DFT results

vdW-DF-cx run on W2CrMoO12 in #44 (remark: doubtful: the cell and its end members may not have kept one structure) finished: excess enthalpy over a mechanical mixture of Imma WMoO6 and Imma WCrO6 = 5.437 meV per atom
PET-MAD-S 1.6+D3(BJ) (machine-learned potential) run on In2BAlN4 in I-4 finished: ΔHf = -0.64 eV/atom
DFT (PBEsol) run on MgHgSeTe in R3m, (11-20) surface, 4.4 Å film finished: E_surf = 0.25 J/m^2
PBE+D3 run on InGaSSe in #156, ultrathin sheet, 4 layers finished: CBM effective mass = 0.17 mₑ
DFT (PBEsol) run on HfPdSi in #62, Pd_Hf^0, 24-atom cell, from the pure elements (remark: doubtful: it includes the strain energy of another functional's geometry) finished: E_f = 2.16 eV
DFT (PBE) run on RuCo in #10, (001) surface plane, 6.4 Å film (remark: doubtful) finished: density of electronic states g(E) within roughly 0.2 eV on either side of the Fermi level = 1.563 states/eV per atom
DFT (PBE) run on α-Sr2VO4, (001) surface plane, 19.2 Å film finished: total magnetic moment per atom = 0.12 μ_B/atom
PBE+D3 run on Cd2Zn2Se3Te in #8, (010) surface plane, 8.4 Å film finished: E_vac − E_CBM = 3.87 eV
rev-vdW-DF2 run on Ge2SSe in #11, ultrathin sheet, 4 layers (remark: doubtful) finished: energy of cleavage = 0.44 J/m^2
DFT (PBE) run on SnPtS2Se2 in #12, ultrathin sheet, 2 layers finished: IP = 5.34 eV
DFT (PBEsol) run on In2PSb in #156, (11-20) surface plane, 8.7 Å film finished: E_surf = 0.38 J/m^2
DFT (PBEsol) run on HfCoGa in #189 finished: density of electronic states g(E) within roughly 0.2 eV on either side of the Fermi level = 0.692 states/eV per atom
DFT (r2SCAN) run on NaSrIn3P4 in #215, Pb_Na, 1 in 4 finished: ΔE_sub = 2.79 eV
PET-MAD-S 1.6 (machine-learned potential) run on TiTaS2 in #44, (100) surface plane, 6.6 Å film finished: E_surf = 1.47 J/m^2
HSE06@PBE run on SiGeO4 in #65 finished: computed max. energy gap near EF = 4.635 eV, computed highest occupied to lowest unoccupied eigenvalue gap = 4.635 eV
DFT (r2SCAN) run on Sn2GeTe6, sheet (remark: doubtful: it includes the strain energy of another functional's geometry) finished: ΔHf = -0.02 eV/atom
PET-OMAD-S (machine-learned potential) run on WMoS2Se2 in #187, V_S^0, 24-atom cell, from the pure elements (remark: doubtful: it includes the strain energy of another functional's geometry) finished: E_f = 3.42 eV
DFT (PBEsol) run on NaCrS2 in #164, (11-20) surface plane, 3.5 Å film finished: E_surf = 0.60 J/m^2
HSE06@PBE run on MoWSe4 in #187 finished: computed max. energy gap near EF = 1.361 eV, computed highest occupied to lowest unoccupied eigenvalue gap = 1.361 eV; vs observed: Mo0.5W0.5Se2 (monolayer, P63/mmc): optical gap = 1.63 eV (monolayer, 12 K, photoluminescence)
PW91 run on NiSnBr6 in #146, ultrathin sheet, 2 layers finished: E_vac − E_CBM = 5.23 eV
WC run on VTaSe4 in #65, (100) surface plane, 8.7 Å film finished: work function = 5.25 eV
DFT (PBE) run on CdZn2O3 in #156, (11-20) surface plane, 5.1 Å film finished: E_surf = 0.72 J/m^2
DFT (r2SCAN) run on Ga3PAs2 in #44 finished: ΔHf = -0.48 eV/atom
DFT (PBE) run on Ni2SiGe in #26 finished: density of electronic states g(E) within roughly 0.2 eV on either side of the Fermi level = 0.280 states/eV per atom